Simulation summary

Al2TeSe (No. 160); r²SCAN+rVV10; calculated minimum direct band gap: 1.874 eV
alpha′-Ag3In (Pm-3m), Pb substituting for In, 1 in 8; PET-OMAD-S (machine-learned potential); ΔE_sub: 0.65 eV
BN (No. 187), isolated sheet, 2 layers thick; DFT-PBEsol (remark: doubtful: it includes the strain energy of another functional's geometry); cleavage energy: 0.03 J/m2
PtCu4 (No. 71), (001) facet, 6.6-Å-thick slab; DFT-PBE; density of electronic states g(E) within roughly 0.2 eV on either side of the Fermi level: 0.458 states/eV per atom
NbW2CN2 (No. 5), (100) facet, 6.1-Å-thick slab; DFT-PBEsol; E_vac − EF: 3.56 eV
Mg8SiGe3 (No. 221); DFT-PBE; volumetric mass density: 2.791 g/cm^3; avg. NN distance rNN: 2.766 angstrom; unit-cell parameter a: 6.399 angstrom; average distance d_avg from Ge to the 8 nearest atoms: 2.773 angstrom; average distance d_avg from Si to the 8 nearest atoms: 2.764 angstrom
rock-salt CsH (Fm-3m); PET-OMat-S (machine-learned potential); V/N: 33.5 Å^3/atom [measured: volume = 32.40 Å³/atom (diffraction)]
CrTaO4 (No. 65); PW91; calculated occupied-unoccupied gap: 0.000 eV
TaMo2N3 (R32); DFT-PBEsol; E_form: -0.81 eV per atom
VO2, (100) thin film, ca. 9 Å thick; DFT-PBEsol; E_vac − EF: 5.70 eV
Cd5MgS5Se (P31m), (10-10) surface, 18.6 Å film; DFT-r2SCAN; surface energy: 0.43 J/m2
Cs2O (No. 166); DFT-HSE06; calculated Eg: 1.39 eV [measured: band gap = 1.65 eV (powder, 4.2 K, optical absorption)]
HfZrTiN3 (P3m1), O substituting for N (next to 3 Hf and 3 Zr), 1 in 12; rSCAN (remark: doubtful: it includes the strain energy of another functional's geometry); ΔE_sub: -1.20 eV
Ta2W2GeSi7 (No. 44), neutral vacant silicon site (Vac_Si) (site 2 of 7), 24-atom supercell, elemental reference states; DFT-PBE; formation energy E_f: 2.89 eV
Li3Cl2I (No. 139); DFT (LDA); hole effective mass mh* harmonically averaged over directions: 0.568 m_0
GeSi5N8 (R-3m); PBE0@PBE; calculated widest band gap in the vicinity of the Fermi level: 4.333 eV; calculated occupied-unoccupied gap: 4.333 eV
CuS2 (No. 205), (001) facet, 8.7-Å-thick slab; DFT-PBE; density of electronic states g(E) within roughly 0.2 eV on either side of the Fermi level: 0.613 states/eV per atom
B3N2P (P3m1); DFT-PBEsol; θD from elastic constants: 1262 K
Li2SiO3 (No. 36), neutral vacant lithium site (Vac_Li), 48-atom supercell, elemental reference states; PBEsol+D3 (remark: doubtful: it includes the strain energy of another functional's geometry); formation energy E_f: 5.67 eV
B20 MnSi (P213), (001) surface, 9.0 Å film; DFT-PBE; surface energy: 2.04 J/m2
LiGaS2 (No. 33), (010) facet, 7.9-Å-thick slab; HSE06@PBE; E_vac − E_VBM: 7.12 eV
Co (Fm-3m), (001) surface, 20.8 Å film; DFT-PBEsol; E_vac − EF: 4.78 eV [measured: Co (fcc, Fm-3m): work function = 5 eV]
Hf2NbCN2 (I4mm); DFT-PBE; density of electronic states g(E) within roughly 0.4 eV on either side of the Fermi level: 0.318 states/eV per atom
CaLa2RuO6 (No. 148), iron at the ruthenium position (Fe_Ru), sublattice concentration 1/4; DFT-PBE; net μ_spin per cell: 7.998 μ_B; max. atomic spin moment ms: 1.610 μ_B
AlIn2Ga3Sb6 (P31m); PBE+D4; V/N: 31.1 Å^3/atom
ferroselite (FeSe2), (010) facet, 11.6-Å-thick slab; r²SCAN+rVV10 (remark: doubtful); E_vac − E_VBM: 5.10 eV
ZnTe (No. 160), chlorine at the tellurium position (Cl_Te), doped with 25% chlorine and biaxially strained by +2% in the (111) plane; PBE0 (remark: doubtful); net μ_spin per cell: 0.250 μ_B; max. atomic spin moment ms: 0.030 μ_B
YNbO4 (No. 4); DFT-PBEsol; V/N: 11.8 Å^3/atom [measured: YNbO4 (C2/c): volume = 12.36 Å³/atom (diffraction)]
Al2PAs (P-4m2), neutral Al vacancy, 32-atom cell; DFT-PBE (remark: doubtful: the moment doesn't fit the electron count, so bands are partly filled on this k-mesh); net μ_spin per cell: 1.667 μ_B; max. atomic spin moment ms: 0.135 μ_B
Cd2Zn3S4Se (No. 160); Stillinger-Weber (force field); VRH shear modulus G: 38.21 GPa; VRH-averaged elastic modulus E: 98.22 GPa; C11: 129.9 GPa; C12: 49.31 GPa; C13: 47.68 GPa; C33: 137.3 GPa
monoclinic ZrO2 (P21/c), (010) surface, 7.9 Å film; HSE06@PBE; calculated minimum direct band gap: 3.574 eV [measured: bulk ZrO2 (monoclinic, P21/c): smallest direct gap = 5.3 eV (electron energy loss spectroscopy)]
Sn3GeTeSe3 (Cm); DFT-PBEsol; average distance d_avg from Te to the 6 nearest atoms: 3.003 angstrom; average distance d_avg from Se to the 6 nearest atoms: 2.997 angstrom